DFT results

[GGA-PBEsol] GaAlAsBi (R3m): lattice constant a = 4.237 Å, lattice constant c = 20.92 Å
[GGA-PBE] BaTiSe2H2 (Pmm2), P substituting for Se (6-fold site), 1 in 8: lattice constant a = 3.674 Å, lattice constant b = 3.876 Å, lattice constant c = 7.214 Å, mean distance from the doped site to its 6 nearest neighbours = 2.696 Å, change in volume per atom = -0.911 %
[GGA-PBEsol] CdHgZn₂S₄ (R3m), Sb substitutional on S (next to 3 Hg and 1 Zn), on 1 of 16 sublattice sites: lattice constant a = 3.950 Å, lattice constant c = 39.94 Å, mean distance from the doped site to its 4 nearest neighbours = 2.629 Å, change in volume per atom = 1.922 %
[r²SCAN] Ti3Nb3Al2C4 (P3m1), Sc substituting for Ti (site 2 of 3), 16.7% Sc: lattice constant a = 3.122 Å, lattice constant c = 18.95 Å, mean distance from the doped site to its 3 nearest neighbours = 2.205 Å, change in volume per atom = 1.841 %
[GGA-PBEsol] magnesium silver antimonide (I4̄m2), with +1.2% equibiaxial strain applied parallel to (001): lattice constant a = 4.631 Å, lattice constant c = 6.366 Å
[PBE+D3(BJ)] TiVTe₄ (P2/m): lattice constant a = 6.334 Å, lattice constant b = 3.645 Å, lattice constant c = 6.340 Å, density = 6.912 g/cm³, mean distance to the nearest neighbour = 2.708 Å, β of the conventional cell = 90.22 °
[GGA-PBE] calcium metavanadate (C2/m), Mo substitutional on vanadium, 16.7% Mo substitution: lattice constant a = 10.92 Å, lattice constant b = 3.702 Å, lattice constant c = 7.245 Å, mean distance from the doped site to its 5 nearest neighbours = 1.883 Å, change in volume per atom = 1.865 %
[GGA-PBEsol] ordered W₀.₅Mo₀.₅O₃ (P4cc), Nb substitutional on W, on 1 of 4 sublattice sites: lattice constant a = 5.317 Å, lattice constant c = 7.970 Å, mean distance from the doped site to its 5 nearest neighbours = 1.926 Å, change in volume per atom = 4.975 %
[GGA-PBE] R-niobium pentoxide: lattice constant a = 12.98 Å, lattice constant b = 3.842 Å, lattice constant c = 4.016 Å, density = 4.409 g/cm³, mean distance to the nearest neighbour = 1.863 Å, β of the conventional cell = 90.64 °; vs measured: Nb2O5 (phase not stated): density = 4.47 g/cm³ (given as specific gravity)
[PBE+D3(BJ)] hafnium trisulfide (P2₁/m): lattice constant a = 5.045 Å, lattice constant b = 3.573 Å, lattice constant c = 8.875 Å, density = 5.747 g/cm³, mean distance to the nearest neighbour = 2.333 Å, β of the conventional cell = 97.13 °; vs measured: a = 5.114, b = 3.608, c = 8.974 Å (monoclinic ZrSe3-type, powder XRD, on the paper's own axes), density = 5.7 g/cm³
[GGA-PBE] PtPdSi2 (P4mm), Ge substituting for Si (next to 4 Pd and 2 Pt), 1 in 16: lattice constant a = 3.431 Å, lattice constant c = 5.009 Å, mean distance from the doped site to its 6 nearest neighbours = 2.597 Å, change in volume per atom = 0.706 %
[GGA-PBEsol] Pt₂Al₃ (P3̄m1), Cd substitutional on Al (11-fold site), -0.8% (0001) epitaxial strain, dopant fraction 1/27: lattice constant a = 4.174 Å, lattice constant c = 5.245 Å, mean distance from the doped site to its 11 nearest neighbours = 2.848 Å, change in volume per atom = 0.654 %
[GGA-PBEsol] ordered HgS₀.₅Te₀.₅ (R3m): lattice constant a = 4.383 Å, lattice constant c = 21.63 Å, density = 7.767 g/cm³, mean distance to the nearest neighbour = 2.612 Å, shortest distance between two atoms = 2.520 Å
[GGA-PBEsol] MnFeNi₆ (Fm3̄m), Zn substitutional on Ni, on 1 of 24 sublattice sites: lattice constant a = 7.016 Å, mean distance from the doped site to its 12 nearest neighbours = 2.506 Å, change in volume per atom = 0.659 %
[GGA-PBE] VW (Cmmm), Ti substitutional on vanadium, 25% Ti substitution: lattice constant a = 3.116 Å, lattice constant b = 4.479 Å, lattice constant c = 4.343 Å, mean distance from the doped site to its 8 nearest neighbours = 2.700 Å, change in volume per atom = 2.130 %
[GGA-PBE] Na₃GdBr₆ (R3): lattice constant a = 7.462 Å, lattice constant c = 20.20 Å